First-principles data

| formula | symmetry | case | lab value | method | atomic volume [Å3/atom] |
|---|---|---|---|---|---|
| half-Heusler PtHfGe | - | +2.4% uniaxial strain parallel to [001] | - | PET-MAD-S 1.6+D3(BJ) (machine-learned potential) | 19 |
| beta-Sn | - | under an applied pressure of 2 GPa | Sn (I41/amd) at ambient pressure: volume 27.05 Å³/atom (diffraction) | PW91 | 28 |
| InGaNAs | P3m1 | - | - | DFT-LDA | 18 |
| rock salt CdO | - | under an applied pressure of 6 GPa | CdO (Fm-3m) at ambient pressure: volume 12.94 Å³/atom (diffraction) | r2SCAN meta-GGA | 13 |
| TaZr2B6 | R-3m | - | - | DFT (PBEsol) | 10 |
| Au2S | Pn-3m | under an applied pressure of 4 GPa | Au2S (Pn-3m) at ambient pressure: volume 21.09 Å³/atom (diffraction) | rSCAN | 23 |
| ZnSr2N2 | I4/mmm | - | volume 19.24 Å³/atom (diffraction) | DFT-LDA | 18 |
| hexagonal NiTe | - | - | volume 18.45 Å³/atom (diffraction) | MACE-MPA-0 (machine-learned potential) | 19 |